DFT results

Within AM05, Fe2SiO4 (Pnma) is found to have a calculated band gap of 0.00 eV.
Within r2SCAN+D3, tetragonal LaCuOS (P4/nmm, #129) is found to have an energy of formation of -2.29 eV/atom.
Tl2BiP2S7 (C2/c) was studied in r2SCAN-L, where its energy of formation equals -0.47 eV/atom.
When BaHo2ZnO5 (Pnma) is measured, the static permittivity is 17.2 (ceramic, at 9.8 GHz). Within PBE0, orthorhombic BaHo2ZnO5 (Pnma, #62) is found to have a static permittivity of 19.4.
Experimentally, HoNiSb (F-43m) has a band gap of 0.15 eV (thermal activation gap). half-Heusler HoNiSb (single point on the r2SCAN geometry) was studied in r2SCANh (remark: 4f levels left out), where its calculated band gap equals 0.68 eV.
In the lab, PtGe (Pnma) shows a volume of 16.14 Å³/atom (diffraction). MnP-type PtGe (Pnma, #62) was studied in revPBE, where its volume equals 17.1 Å³/atom.
Measurements on B6O (R-3m) find a shear modulus of 204 GPa (isotropic average) and a Young's modulus of 484 GPa (polycrystal, 99% dense, pulse-echo ultrasound). α-B6O was studied in DFT (PBE), where its isotropic shear modulus equals 207 GPa, its isotropic Young's modulus equals 477 GPa, its isotropic Poisson's ratio equals 0.150, its elastic constant C11 equals 584 GPa, its elastic constant C12 equals 124 GPa and its elastic constant C13 equals 49.9 GPa.
As measured, Ag7AsS6 (P213) has a volume of 20.52 Å³/atom (diffraction). Within DFT (PBE), argyrodite-type Ag7AsS6 is found to have a volume of 21.4 Å³/atom.
In experiments on PrAlO3 (R-3c), a = 5.334, c = 12.97 Å. rhombohedral PrAlO3 (R-3c, #167) was studied in AM05, where its lattice constant a equals 5.345 Å and its lattice constant c equals 12.941 Å.
In the lab, FeGe (P213) shows a = 4.7 Å (cubic B20). B20 FeGe (P213) was studied in r2SCAN+rVV10, where its lattice constant a equals 4.663 Å.
Experimentally, Ag (Fm-3m) has a bulk modulus of 101 GPa. Ag was studied in DFT-LDA, where its bulk modulus equals 140 GPa.
alpha-Cr2O3 was studied in PBEsol, harmonic, on the crystal relaxed again in that (remark: without LO-TO splitting), where its top optical phonon equals 643 cm-1.